{"compound": "TiCoCu2", "space_group": "P4mm, tetragonal", "method": "EAM (force field)", "remark": "doubtful: it relaxed to a cell whose proportions differ from the given one's by over 8%; without LO-TO splitting", "highest Γ-point phonon frequency [cm^-1]": 262}
{"compound": "Ti3W3Al2", "space_group": "R32, rhombohedral", "method": "rev-vdW-DF2", "DOS near EF (about ±0.2 eV) [states/eV per atom]": 1.122}
{"compound": "zinc-blende InP", "system": "(110)-plane biaxial strain: -2%", "method": "PBEsol on HSE06 bands + SOC", "electron mobility (directional average, 300 K) [cm²/Vs]": 3488, "mean electron mobility in the plane of strain at room temperature [cm²/Vs]": 3398, "out-of-plane electron mobility at room temperature under in-plane strain [cm²/Vs]": 3667, "one-third of the trace of the hole mobility tensor at room temperature [cm²/Vs]": 276.5, "average hole mobility in the strained plane at room temperature [cm²/Vs]": 369.4, "μh (300 K, perpendicular to the strained plane) [cm²/Vs]": 90.67, "experiment": "unstrained InP (sphalerite, F-43m): electron mobility = 4600 cm²/(V s) (298 K); unstrained InP (zincblende, F-43m): hole mobility = 0.015 m²/(V s) (298 K)"}
{"compound": "akimotoite (MgSiO3)", "space_group": "R-3, rhombohedral", "method": "PBEsol", "bulk modulus B0 [GPa]": 202, "experiment": "bulk modulus = 212 GPa (ilmenite, 300 K)"}
{"compound": "alpha-Sn", "space_group": "Fd-3m", "system": "+4.5% biaxial strain in the (001) plane", "method": "PBEsol", "bulk modulus B0 [GPa]": 35, "experiment": "unstrained Sn (α (diamond cubic), Fd-3m): bulk modulus = 42.6 GPa"}
{"compound": "Ti", "space_group": "P6/mmm", "system": "at 4 GPa", "method": "PET-OMat-S (machine-learned potential)", "mean atomic volume [Å³ per atom]": 16.5, "experiment": "Ti (P63/mmc) at ambient pressure: volume = 17.66 Å³/atom (diffraction)"}
{"compound": "CsCl-type YTl", "method": "PBEsol", "mean atomic volume [Å³ per atom]": 26.1, "experiment": "volume = 26.39 Å³/atom (diffraction)"}
{"compound": "L12 TiPd3", "system": "keeping the TiZn3 lattice", "method": "PBE", "Fermi-surface average of vF [10⁵ m/s]": 2.414}
{"compound": "B3 BeS", "method": "PET-OMAD-S (machine-learned potential)", "GH [GPa]": 62.56, "Hill Young's modulus EH [GPa]": 153.2, "elastic stiffness constant C11 [GPa]": 151.3, "elastic stiffness constant C12 [GPa]": 63.28, "elastic stiffness constant C44 [GPa]": 79.15, "Voigt-Reuss-Hill Poisson ratio ν_VRH": 0.224}
{"compound": "B2 GaRu", "space_group": "Pm-3m", "method": "r2SCAN", "electron-phonon mass enhancement parameter λ": 0.497, "electron MFP at room temperature [nm]": 5.939}
{"compound": "Ni3RhAl4", "space_group": "Im-3m, cubic", "method": "PET-OMAD-S (machine-learned potential)", "GH [GPa]": 48.29, "Hill Young's modulus EH [GPa]": 132.1, "maximum phonon frequency at Γ (simulation cell) [cm^-1]": 373.6, "alloy formation enthalpy from the Pm-3m parent compounds NiAl and RhAl [meV atom⁻¹]": 24.04, "Voigt-Reuss-Hill Poisson ratio ν_VRH": 0.367}
{"compound": "In2PAs", "space_group": "R-3m, rhombohedral", "method": "vdW-DF", "formation energy [eV per atom]": 0.00}
{"compound": "zinc-blende ZnS", "system": "pressure: 2.5 GPa", "method": "Stillinger-Weber (force field)", "mean atomic volume [Å³ per atom]": 19.2, "experiment": "ZnS (F-43m) at ambient pressure: volume = 19.09 Å³/atom (diffraction)"}
{"compound": "antifluorite Na2Se", "system": "pressure: 2 GPa", "method": "PBEsol+SOC", "hole conductivity effective mass (directional harmonic mean) [m₀]": 0.703}
{"compound": "TiSi2", "space_group": "I4/mcm, tetragonal", "method": "PBE", "DOS near EF (about ±0.4 eV) [states/eV per atom]": 0.892}
{"compound": "CaMg2As2", "space_group": "P-3m1, trigonal", "system": "pressure: 3 GPa", "method": "PBEsol", "calculated energy gap [eV]": 1.06}